First-principles data

At the r2SCAN + SOC level, ordered Mg0.5Hg0.5Se in P3m1 shows a r2SCAN band gap with spin-orbit coupling of 0.62 eV. At the r2SCAN + SOC level, Zn2MoO7Te in P2_1 shows a r2SCAN band gap with spin-orbit coupling of 3.81 eV. At the r2SCAN + SOC level, Cs2LiInAs2 in Ibam shows a r2SCAN band gap with spin-orbit coupling of 1.28 eV. According to r2SCAN + SOC, CuAuIn2S4 in Fmm2 has a r2SCAN band gap with spin-orbit coupling of 0.96 eV. At the r2SCAN + SOC level, Sr4N2BrCl in R-3m shows a r2SCAN band gap with spin-orbit coupling of 2.23 eV. According to r2SCAN + SOC, Pd2As2O7 in C2/c has a r2SCAN band gap with spin-orbit coupling of 1.12 eV. According to r2SCAN + SOC, InZnCl3 in P1 has a r2SCAN band gap with spin-orbit coupling of 3.40 eV. At the r2SCAN + SOC level, LaI2F in R3m shows a r2SCAN band gap with spin-orbit coupling of 2.69 eV. At the r2SCAN + SOC level, C12H10O2 in P-1 shows a r2SCAN band gap with spin-orbit coupling of 3.27 eV. According to r2SCAN + SOC, Rh3Tl2KF12 in R-3m has a r2SCAN band gap with spin-orbit coupling of 1.38 eV. At the r2SCAN + SOC level, LuRbPo2 in R-3m shows a r2SCAN band gap with spin-orbit coupling of 0.65 eV. At the r2SCAN + SOC level, KGeBrF2 in P21/m shows a r2SCAN band gap with spin-orbit coupling of 3.93 eV. According to r2SCAN + SOC, Tl3BiSb2Te6 in C2/m has a r2SCAN band gap with spin-orbit coupling of 0.17 eV. At the r2SCAN + SOC level, ScY2Li3S6 in C2/m shows a r2SCAN band gap with spin-orbit coupling of 2.20 eV. According to r2SCAN + SOC, C10H16N2O7 in P1 has a r2SCAN band gap with spin-orbit coupling of 3.34 eV. At the r2SCAN + SOC level, K2SnAs2O6 in P-3m1 shows a r2SCAN band gap with spin-orbit coupling of 3.36 eV. At the r2SCAN + SOC level, Cs2RbHgH5 in I4/mcm shows a r2SCAN band gap with spin-orbit coupling of 3.06 eV. According to r2SCAN + SOC, Rb3Sr2BiO6 in C2/m has a r2SCAN band gap with spin-orbit coupling of 2.06 eV. According to r2SCAN + SOC, C6H22Cl4N2Sn in P-1 has a r2SCAN band gap with spin-orbit coupling of 4.95 eV. According to r2SCAN + SOC, ordered Cd0.8Zn0.2O in I4 has a r2SCAN band gap with spin-orbit coupling of 0.20 eV. Experiment gives Cd0.8Zn0.2O (alloy, Fm-3m) an optical gap of 2.52 eV (film, Optical gap). According to r2SCAN + SOC, BiLaSe3 in Cmcm has a r2SCAN band gap with spin-orbit coupling of 0.30 eV. According to r2SCAN + SOC, C14H17NO6S in P-1 has a r2SCAN band gap with spin-orbit coupling of 2.72 eV. According to r2SCAN + SOC, PbCa3S4 in Pmmm has a r2SCAN band gap with spin-orbit coupling of 1.80 eV. At the r2SCAN + SOC level, SnZnTeO6 in P-31c shows a r2SCAN band gap with spin-orbit coupling of 1.36 eV.